Simulation summary

Calculations on gallium at the tin position in beta-Sn3N4 (1 in 12) with SCAN (remark: doubtful: the run may have ended in a false, metastable or unconverged electronic or spin state) yield a total spin moment per cell of 0.000 μB and a max. atomic spin moment m_s of 0.000 μB. With MACE-MPA-0+D3(BJ) (machine-learned potential), we obtain for Lu4S5O (space group C2) an aggregate shear-wave velocity V_S of 2.072 km s⁻¹ and an elastic-constant Debye temperature T_D of 251.2 K. With DFT-HSE06, we obtain for arsenic at the tellurium position (next to 4 Cd) in trigonal MgCd2SeTe2 (space group P3m1, trigonal) (1 in 8) (remark: doubtful: a missing or small moment may come from starting with too little spin, or none) a computed largest energy gap near the Fermi level of 1.438 eV, a computed highest occupied to lowest unoccupied eigenvalue gap of 0.000 eV, a total spin moment per cell of 0.000 μB and a max. atomic spin moment m_s of 0.000 μB. Calculations on the tetragonal PdNiGe(100) surface (space group P4/nmm, tetragonal) (7.3 Å film) with DFT-PBE yield a work function Φ of 4.6 eV. Calculations on a free-standing 2D crystal of tetragonal Bi2OS2 (space group P4/nmm, tetragonal) (1 layer) with PBE+D3(BJ) yield an electron affinity (EA) of 4.1 eV. With DFT (LDA), we obtain for cubic BaTiO3 (remark: doubtful) a m_h* (harmonic average over directions) of 1.080 m_e. Calculations on the (110) surface of GeSiO4 (space group C2221) (15.0 Å film) with SevenNet-0+D3(BJ) (machine-learned potential) yield an E_surf of 1.2 J/m^2. Calculations on a neutral selenium monovacancy in hexagonal NbWS2Se2 (space group P-6m2, hexagonal) (24-atom cell) with PBE+D3(BJ) yield an average outward movement of the atoms coordinating the defect site of 0.036 angstrom and a largest displacement magnitude among host-lattice atoms of 0.039 angstrom. Calculations on the rhombohedral NaYbS2(11-20) surface (space group R-3m, rhombohedral) (7.7 Å film) with DFT-r2SCAN (remark: 4f levels left out) yield an electron affinity (EA) of 2.3 eV. Calculations on rhombohedral Bi (space group R-3m, rhombohedral) with PET-OMAD-S (machine-learned potential) yield a cell volume per atom of 34 Å3/atom. In experiments on Bi (R-3m), the volume is 35.07 Å³/atom (78 K, diffraction). With DFT-PBE, we obtain for the (001) surface of B20 RuGe (space group P213) (9.7 Å film) a work function Φ of 4.6 eV. With PET-MAD-S 1.6 (machine-learned potential), we obtain for a neutral indium monovacancy in Hf2InC MAX phase (space group P6_3/mmc, hexagonal) (32-atom cell, from the pure elements) an E_f of 2.6 eV. With DFT-PBEsol, we obtain for the orthorhombic TiWSi4(110) surface (space group F222, orthorhombic) (6.1 Å film) a work function Φ of 4.4 eV. With DFT-r2SCAN, we obtain for selenium at the sulfur position (site 3 of 6) in trigonal Cd5ZnS6 (space group P3m1, trigonal) (1 in 18) a unit cell dimension a of 4.104 angstrom, a c lattice constant of 20.23 angstrom, a mean distance between the dopant and its 4 nearest neighbours of 2.571 angstrom and a volumetric strain based on volume per atom of 0.749 %. With WC, we obtain for a (010)-oriented film of HfWO4 (about 10 Å thick ({110} on the underlying tetragonal axes), with Se for the outermost O) a work function Φ of 4.0 eV. Calculations on neutral interstitial arsenic in c-BAs (32-atom cell, As-rich) with MACE-MPA-0 (machine-learned potential) (remark: doubtful) yield an E_f of 5.8 eV. With DFT-r2SCAN, we obtain for the tetragonal MoGaAs(100) surface (space group I4mm, tetragonal) (6.6 Å film) (remark: doubtful: it includes the strain energy of another functional's geometry) an E_surf of 1.9 J/m^2. Calculations on a free-standing 2D crystal of trigonal GeSSe (space group P3m1, trigonal) (3 layers) with DFT (LDA) (remark: doubtful) yield a work function Φ of 5.7 eV. With PW91, we obtain for the monoclinic ScLuO3(001) surface (space group C2/m, monoclinic) (17.6 Å film) (remark: doubtful: it includes the strain energy of another functional's geometry) an E_surf of 0.9 J/m^2. With DFT-PBE, we obtain for the rhombohedral PbSiGe2(11-20) surface (space group R3m, rhombohedral) (10.6 Å film) a DOS within ~0.2 eV of E_F of 0.335 states/eV per atom. With DFT-PBE, we obtain for the (010) surface of CuGaAsCl (space group Cc) (11.8 Å film) an ionization potential of 4.8 eV. With optB88-vdW, we obtain for tetragonal AlCo (space group P4/mmm, tetragonal) a compression modulus of 185 GPa. Measurements on AlCo (Pm-3m) find a bulk modulus of 162 GPa. Calculations on monoclinic MoNiSi4 (space group C2/m, monoclinic) with DFT-r2SCAN yield a DOS within ~0.4 eV of E_F of 0.268 states/eV per atom. With DFT-PBE, we obtain for germanium at the gallium position in rhombohedral InGaS3 (space group R32, rhombohedral) (12.5% Ge) (remark: doubtful) a total spin moment per cell of 0.926 μB and a max. atomic spin moment m_s of 0.131 μB. With PBE+D3(BJ), we obtain for iron at the molybdenum position (next to 6 S) in trigonal MoSeS (space group P-3m1, trigonal) (1 in 12) a computed highest occupied to lowest unoccupied eigenvalue gap of 0.000 eV. With DFT-PBE, we obtain for the (0001) surface of Zr3N2 (space group R-3c) (10.4 Å film) (remark: doubtful: it includes the strain energy of another functional's geometry) an E_surf of 2.4 J/m^2. With DFT-PBEsol, we obtain for a neutral magnesium monovacancy in trigonal MgZn2S2Se (space group P3m1, trigonal) (24-atom cell) an average outward movement of the atoms coordinating the defect site of -0.124 angstrom and a largest displacement magnitude among host-lattice atoms of 0.148 angstrom. Calculations on rhombohedral WSTe (space group R3m, rhombohedral) with DFT (LDA) yield an enthalpy of formation of -0.5 eV atom⁻¹. With HSE06@PBE, we obtain for the orthorhombic Ta2O5(010) surface (space group Cmmm, orthorhombic) (19.7 Å film) a computed bandgap of 2.8 eV. In the lab, bulk Ta2O5 (phase not stated) shows a band gap of 3.9 eV. With DFT-PBE, we obtain for the (11-20) surface of PbSnSe2 (space group R-3m) (6.4 Å film) a work function Φ of 4.1 eV. Calculations on trigonal PbSb2O6 (space group P-31m, trigonal) with DFT-PBE yield a cell volume per atom of 16 Å3/atom. Experimentally, it has a volume of 14.54 Å³/atom (diffraction). Calculations on a (001)-oriented film of ScN (about 9 Å thick, with Y for the outermost Sc) with DFT (LDA) yield a computed bandgap of 0.0 eV.